Computed values

Q: What does DD-RSH-CAM give for wurtzite-derived Mg2SbN3?
A: The calculated band gap is 3.30 eV.

Q: What does PBE0 give for Y2VAsO8 [I-4m2]?
A: The calculated band gap is 5.83 eV.

Q: What does DD-RSH-CAM give for Sb4O2S2TeSe [Cm] (-2% uniaxial strain along [010])?
A: The calculated band gap is 1.11 eV.

Q: What does HSE06 hybrid DFT give for Mn2SrH6 [P6/mmm]?
A: The calculated band gap is 0.00 eV.

Task: estimate the HSE06 hybrid DFT result for Al2CaC2 [P-3m1] ((0001) in-plane biaxial strain of -2.4%).
Answer: calculated band gap 1.60 eV

Q: What does DFT-LDA give for RhZrZn [P4/nmm]?
A: The calculated band gap is 0.00 eV.

Task: estimate the r2SCAN meta-GGA result for ordered MnAl0.25In0.75 [I4/mmm].
Answer: calculated band gap 0.00 eV

Task: estimate the DFT (PBEsol) result for Ga2AlMo3Sb3 [Fmm2] ((100) in-plane biaxial strain of -2.4%, no out-of-plane cell relaxation).
Answer: calculated band gap 0.00 eV

Task: estimate the HSE12 result for CdHgSTe [Cm] (+3.6% shear strain between [010] and [001]).
Answer: calculated band gap 0.90 eV

Task: estimate the HSE06 hybrid DFT result for GeSi2 [Imma] (external pressure of 6 GPa).
Answer: calculated band gap 0.96 eV

Q: What does DFT-LDA give for ordered Mg0.75Cd0.25Te0.75S0.25 [R3m]?
A: The calculated band gap is 1.73 eV.

Q: What does HSEsol give for HgTlGaSnBr4 [Cm]?
A: The calculated band gap is 1.79 eV.

Q: What does r²SCAN+rVV10 give for Ni3Ba [R-3m]?
A: The calculated band gap is 0.00 eV.

Q: What does N12-SX give for NbAlBa2O6 [Fm-3m]?
A: The calculated band gap is 4.76 eV.

Task: estimate the mTASK result for beta-TeO3 (+3% [0001] uniaxial strain).
Answer: calculated band gap 2.30 eV
Experiment gives unstrained TeO3 (VF3-type rhombohedral (phase I, beta-TeO3), R-3c) a band gap of 3.25 eV (powder).

Task: estimate the HSE06 hybrid DFT result for MnFr2I2Cl4 [I4/mmm] ((001) in-plane biaxial strain of -0.5%).
Answer: calculated band gap 0.49 eV